First-principles data

Crystal	Space group	System	Method	Remark	Result	experiment
Mg2Rh5B4	Fmmm, No. 69	-	PET-OMAD-S (machine-learned potential)	-	formation energy -0.4 eV/atom	-
TiCo5	Cmmm	(100) surface, 5.2 Å film	BEEF-vdW	doubtful	density of states within about 0.2 eV of the Fermi level 1.414 states/eV per atom; spin polarisation near the Fermi level -62.57 %; largest spin moment on one atom 1.749 μB	-
WZnAl2 (100)	I-4m2, No. 119	film thickness 5.5 Å	HSEsol	-	work function 4.4 eV	-
PdNi2Sn4 (001)	C2/m, No. 12	film thickness 15.2 Å	SG4	-	density of states within about 0.2 eV of the Fermi level 0.574 states/eV per atom	-
boron monoselenide	R3m, No. 160	two-dimensional crystal, 1-layer slab	r²SCAN	-	ionization potential 5.9 eV	-
MoTlOI4	P1, No. 1	neutral point defect Va_I (site 2 of 2), 28-atom simulation cell, with respect to the elemental phases	LDA	not the ground state; doubtful: it includes the strain energy of another functional's geometry	formation energy 2.3 eV	-
MnAs2F12	P-1	-	HSE	-	largest spin moment on one atom 4.481 μB	-
CuGa2AsTe2	I-4m2, No. 119	-	r2SCAN+rVV10+SOC	-	theoretical smallest direct gap 0.193 eV	-
delafossite CuAlO2	R-3m	H substituting for O, 1 in 14	r²SCAN	-	lattice constant a 2.838 Å; lattice constant c 17.11 Å; mean distance from the doped site to its 4 nearest neighbours 1.949 Å; change in volume per atom 0.461 %	-
BaN3Cl	P2_1/m, No. 11	-	BEEF-vdW	-	theoretical band gap 4.3 eV	-
BaZnIn	C2/m, No. 12	-	LDA	doubtful: it includes the strain energy of another functional's geometry	formation energy -0.4 eV/atom	-
CuPtSb (001)	Cmce, No. 64	film thickness 9.7 Å	HSE	-	density of states within about 0.2 eV of the Fermi level 0.366 states/eV per atom	-
Rb2CoF4 (001)	I4/mmm, No. 139	film thickness 20.5 Å	MS0	doubtful: it includes the strain energy of another functional's geometry	surface energy 0.1 J/m2	-
TbPd2Sn	Fm-3m	(110) surface, 9.5 Å film	GGA-PBEsol	doubtful	density of states within about 0.2 eV of the Fermi level 2.407 states/eV per atom	-
Fe9CoPt2	P4/mmm, No. 123	point defect Ag_Fe (site 3 of 4), 1/18 substitution	TM	doubtful: it includes the strain energy of another functional's geometry	substitution energy 1.0 eV	-
TiRu2Ni3Al4 (110)	P4mm, No. 99	film thickness 4.2 Å	HSE12s	-	density of states within about 0.2 eV of the Fermi level 0.354 states/eV per atom	-
Ta3Nb4Mn (110)	P4/mmm, No. 123	film thickness 11.3 Å	GGA-PBEsol	-	surface energy 2.5 J/m2	-
Hg2Zn3S5	Cm	Ga substituting for Zn (site 3 of 3), 1 in 9	vdW-DF-C09	-	theoretical widest gap near the Fermi level 0.691 eV; theoretical gap between filled and empty levels 0.000 eV	-
SrIn2P2	C2/m, No. 12	-	GGA-PBEsol	-	volume 26 Å³/atom	SrIn2P2 (P63/mmc): volume = 25.86 Å³/atom (90 K, diffraction)
MgHgTe2 (110)	I-42d, No. 122	film thickness 11.4 Å	r²SCAN	-	theoretical band gap 1.7 eV	-
WRh5	Amm2, No. 38	neutral point defect Va_Rh (site 5 of 5), 36-atom host supercell	GGA-PBEsol	-	density of states within about 0.4 eV of the Fermi level 1.056 states/eV per atom	-
PtAu5Zn2	R3m, No. 160	middle pair	MACE-MPA-0 (machine-learned potential)	-	interaction energy of the pair (negative for attraction) 0.340 eV	-
YNi2In (10-10)	P6_3/mmc, No. 194	film thickness 7.5 Å	HSE	-	theoretical band gap 0.0 eV	-
HfTi2VSe8	P2/m, No. 10	two-dimensional crystal, 1-layer slab	rVV10	-	theoretical band gap 0.0 eV	-
RbMgCrF6 (11-20)	P312, No. 149	film thickness 7.8 Å	PBEsol+U	-	magnetic moment 0.3 μB/atom	-
SrCuO2	Cmcm, No. 63	point defect Cd_Cu, 1/8 substitution	SG4	-	density of states within about 0.4 eV of the Fermi level 0.219 states/eV per atom	-
Ti2TaRu6Al3	P-3m1, No. 164	-	PET-OMat-S (machine-learned potential)	-	shear modulus (Hill average) 95.01 GPa; Young's modulus (Hill average) 247.9 GPa; elastic constant C11 339.4 GPa; elastic constant C12 148.7 GPa; elastic constant C13 147.0 GPa; elastic constant C33 342.3 GPa	-
zirconium monotelluride	-	(110) slab, thickness ≈ 10 Å	GGA-PBEsol	-	work function 3.9 eV	-
Nb2CN (11-20)	P3m1, No. 156	film thickness 4.6 Å	r²SCAN	-	work function 3.8 eV	-
Al3PAs2	Imm2, No. 44	-	r²SCAN	-	formation energy -0.7 eV/atom	-
MgCd4Se5	-	(010) film, about 9 Å thick ({110} on the underlying cubic axes), with S for the outermost Se	HISS	-	ionization potential 6.9 eV	-
Mg4Zn3HgF8	R-3m, No. 166	-	r²SCAN	-	formation energy -2.6 eV/atom	-